{"compound": "Nb4W5", "space_group": "P-3m1", "method": "optB88-vdW", "volume per atom [A^3/atom]": 16.9}
{"compound": "CuZr", "space_group": "Pm-3m", "method": "DFT (PBEsol)", "length of lattice vector a [angstrom]": 3.225, "D_calc [g/cm3]": 7.663, "nearest-neighbor distance averaged over all atoms [angstrom]": 2.793, "expt.": "a = 3.262 Å (CsCl type); CuZr (amorphous): density 7.404 g/cm³"}
{"compound": "Al2GaP2As", "space_group": "Immm", "system": "P = 10 GPa", "method": "DFT-LDA", "calculated band gap [eV]": 0.00}
{"compound": "SrPd2AsP3", "space_group": "Imm2", "system": "biaxially strained by +0.8% in the (010) plane", "method": "r2SCAN meta-GGA", "calculated band gap [eV]": 0.00}
{"compound": "Sc2YS", "space_group": "R-3m", "method": "DFT (PBEsol)", "volume per atom [A^3/atom]": 22.9}
{"compound": "NbW2Pt2Al4", "space_group": "C222", "system": "P = 4 GPa", "method": "PBEsol+DMFT", "largest paramagnetic-state d-shell local moment at long times [μB]": 0.164, "largest instantaneous d-electron local moment [μB]": 1.750, "m*/m_band": 1.032}
{"compound": "C5H4N2O2", "space_group": "P21/m", "system": "P = 4 GPa", "method": "DFT-LDA", "volume per atom [A^3/atom]": 7.6, "expt.": "C5H4N2O2 (P21/m) at ambient pressure: volume 10.17 Å³/atom (293 K, diffraction)"}
{"compound": "TlSb2Se", "space_group": "P-1", "method": "HSE06 hybrid DFT", "calculated band gap [eV]": 0.00}